Simulation summary

* CsC₂N₅ [C2/c], Naᵢ: r²SCAN (remark: for that concentration alone) binding energy for single-Na insertion -0.24 eV
* calcium vanadium oxide (CaV₃O₈) [P2₁/m], (1 0 1̄) surface plane: r²SCAN+U ionization energy 5.94 eV
* U-Fe-Al compound UFeAl [Amm2], (1 4 0) surface plane: r²SCAN surface energy 1.51 J/m²
* Bi16Sc15ZrS48 [R3]: r²SCAN maximum atomic magnetic moment μ_max 0.29 μB, magnetization 0.00 T, energy of the lowest non-ferromagnetic order relative to the ferromagnetic state -6 meV per magnetic atom
* hafnium tantalum silicide (Hf₂TaSi₂) [P4/mbm], (2 0 1) surface plane: RPBE (remark: on (201), C next to Hf, Si and Ta, O to Hf and Ta) DFT-RPBE energy of side-by-side CO dissociation products -2.01 eV
* Mg2B2O5 [P-1], (10-2) surface: r²SCAN surface energy 0.60 J/m²
* Pd4GaSi [Pmc21], (130) surface: r²SCAN surface energy 1.57 J/m²
* B6As [R-3m]: QSGW with the vertex QP energy gap at the vertex-corrected QSGW level 3.61 eV, Eg^dir (QSGW + vertex) 3.80 eV; vs lab value: band gap 3.47 eV; B6As (R-3m): smallest direct gap 3.46 eV (film, room-temperature spectroscopic ellipsometry)
* Ta2N3 [P21/m]: OFR2 formation enthalpy -1.23 eV atom⁻¹
* Sb₈Se₉S₃ [P1̄]: G₀W₀@r²SCAN (with r²SCAN's spin-orbit coupling added) computed spin-orbit-corrected G0W0 minimum direct gap 1.54 eV, smallest vertical gap minus band gap by single-shot GW including spin-orbit effects 0.08 eV
* scandium silicide (Sc₃Si₅) [P6̄2m], dilute Mo impurity: r²SCAN enthalpy of dissolution per Mo atom 0.07 eV, enthalpy of solution of Mo at saturation 1.49 eV, change in crystal volume on incorporating a single molybdenum impurity 5.1 Å3
* In₂₄Al₇SbN₃₂ [P1]: r²SCAN electronic part of the relative permittivity at the r²SCAN level 7.33